HfTiNbSnB5 in P-6m2 / r²SCAN / volume: 11 Å³ per atom
triclinic Si31P2Se32S31 in P1, #1 / vdW-DF3-opt2 / volume: 24 Å³ per atom
trigonal LaSbSiO6 in P312, #149 / r²SCAN / net moment: 0.0 μB per atom
Ti5Si4 in P41212 / r²SCAN / shear modulus: 102 GPa / Young's modulus: 250 GPa [lab value: Young's modulus = 241 GPa (polycrystal, nanoindentation at 50 mN)]